Computed values

1. rhombohedral Al$_6$Si$_5$ (R$\bar{3}$c), +1% uniaxial strain along [0001]: GGA-PBEsol m$_e$* 0.25 m₀
2. CsGaSe3 (Cc): GGA-PBEsol m$_e$* 0.76 m₀
3. In5GaAlP7 (R3m, No. 160), +2.4% biaxial strain in the (0001) plane, other dimensions held: r²SCAN m$_e$* 0.10 m₀
4. cubic CdF$_6$MgRb$_2$ (Fm$\bar{3}$m), +2% biaxial strain in the (001) plane, other dimensions held: r²SCAN m$_e$* 0.55 m₀
5. matlockite-type BiBrO: r²SCAN+D3(BJ) m$_e$* 0.37 m₀
6. SnC (P3m1): GGA-PBEsol m$_e$* 0.08 m₀
7. monoclinic C$_4$H$_9$NO$_4$Se (Pc): r²SCAN+D3(BJ) m$_e$* 2.62 m₀
8. Ruddlesden-Popper Ba$_2$O$_4$Sn, +1% uniaxial strain along [110]: r²SCAN m$_e$* 0.40 m₀
9. Mg2V2O7 (P-1), +3% biaxial strain in the (001) plane, other dimensions held: GGA-PBEsol (remark: doubtful) m$_e$* 3.91 m₀
10. orthorhombic C$_5$H$_7$Br$_2$N$_5$ (Pnma): DFT-LDA m$_e$* 2.37 m₀
11. rhombohedral Al$_3$GaIn$_3$P$_7$ (R3m), +2% biaxial strain in the (0001) plane, other dimensions held: r²SCAN m$_e$* 0.16 m₀
12. tetragonal Cu$_2$NaS$_4$V (P$\bar{4}$2m), +2.4% uniaxial strain along [110], other dimensions held: HSE m$_e$* 2.73 m₀
13. trigonal LaNaO$_8$SSe (P3m1): TM m$_e$* 0.86 m₀
14. PbLaPSe (R3m): HSE m$_e$* 0.50 m₀
15. trigonal Mo$_2$S$_2$SeTe (P3m1), -3% biaxial strain in the (0001) plane: LDA (VWN) m$_e$* 0.49 m₀
16. tetragonal Hf$_2$Se$_8$SiZr (P$\bar{4}$2m): GAM m$_e$* 0.21 m₀
17. RbKSnCl6 (I-4): DFT-LDA m$_e$* 0.52 m₀
18. Ba2Al2O5 (P4/mmm): r²SCAN m$_e$* 0.68 m₀
19. trigonal InS$_3$Sb (P3m1), on the lattice of InSbSe3: TASK m$_e$* 0.33 m₀
20. LaLuO3 (P3m1), -0.8% biaxial strain in the (11-20) plane: vdW-DF-C09 m$_e$* 1.12 m₀
21. rhombohedral GaN (R3m): GGA-PBEsol m$_e$* 0.16 m₀ [lab value: GaN (P63mc): electron mass = 0.22 m_e (300 K, experimental literature value)]
22. hexagonal AgCuO$_4$Sc$_2$ (P$\bar{6}$m2): EV93 m$_e$* 0.85 m₀
23. orthorhombic Br$_4$Fr$_3$K (Cmmm), +3% uniaxial strain along [010], other dimensions held: v2-sregTM m$_e$* 0.38 m₀
24. tetragonal Cu$_3$Se$_2$Te$_2$V (I$\bar{4}$m2): r²SCAN m$_e$* 1.37 m₀